Formula & Symmetry & Theory & Formation energy [eV per atom] & experimental value \\
\hline
NaTaN$_2$ & Fd-3m, No. 227 & r2SCAN+rVV10 & -1.10 & - \\
Cs$_2$GeSe$_3$ & C2/m, No. 12 & r2SCAN+rVV10 & -1.07 & - \\
Mn$_2$FeO$_5$ & Cmcm, No. 63 & r2SCAN+U & -1.80 & - \\
Ti$_4$WN$_4$ & I4/m, No. 87 & DFT-r2SCAN & -1.58 & - \\
wurtzite beryllium telluride & P6$_3$mc, No. 186 & DFT-HSE06 & -0.49 & - \\
Sc$_3$AsSe$_2$ & Immm, No. 71 & DFT-r2SCAN & -1.78 & - \\
Ni$_{13}$Zn$_3$ & Amm2, No. 38 & DFT-r2SCAN & -0.07 & - \\
CuHg$_2$BSe$_4$ & I-4, No. 82 & DFT-r2SCAN & -0.21 & - \\
Gd3Sb5O12 & I-43m & DFT-r2SCAN & -2.37 & - \\
LuRhO$_3$ & Pnma, No. 62 & DFT-r2SCAN & -2.41 & formation enthalpy = -2.45 eV per atom (at 298 K, by a solid-electrolyte electrochemical cell) \\
MgRh$_2$S$_4$ & Fd-3m, No. 227 & DFT-r2SCAN & -0.90 & - \\
Mo$_3$N$_2$ & C2/m, No. 12 & rev-vdW-DF2 & -0.45 & - \\
Bi2TeS5 & Cmcm & r2SCAN+D4 & -0.17 & - \\
YPaO$_4$ & I4$_1$/amd, No. 141 & DFT-r2SCAN & -4.02 & - \\
MgHf$_3$N$_4$ & R-3m, No. 166 & DFT-r2SCAN & -1.80 & - \\
CaIn$_5$O$_8$ & F-43m, No. 216 & DFT-r2SCAN & -1.96 & - \\
BaAlGeF & P4/nmm & r2SCAN+rVV10 & -1.93 & - \\
RbNiCrF$_6$ & Imma, No. 74 & r2SCAN+U & -2.85 & - \\
SrSn2O5 & Cmce & DFT-r2SCAN & -2.08 & - \\
LiSc$_2$Mg$_8$ & I4/mmm, No. 139 & DFT-r2SCAN & -0.03 & - \\
N-Nb2O5 & C2/m & r2SCANh & -2.90 & Nb2O5 (phase not stated): formation enthalpy = -463.2 kcal/mol (298 K) \\
Ca$_3$Ag$_2$Sn$_3$ & Cmcm, No. 63 & DFT-r2SCAN & -0.58 & - \\
SrCu$_3$Se$_3$ & R-3, No. 148 & r2SCAN+rVV10 & -0.75 & - \\
NiPt$_3$O$_6$ & Cmmm, No. 65 & r2SCAN+U & -0.82 & - \\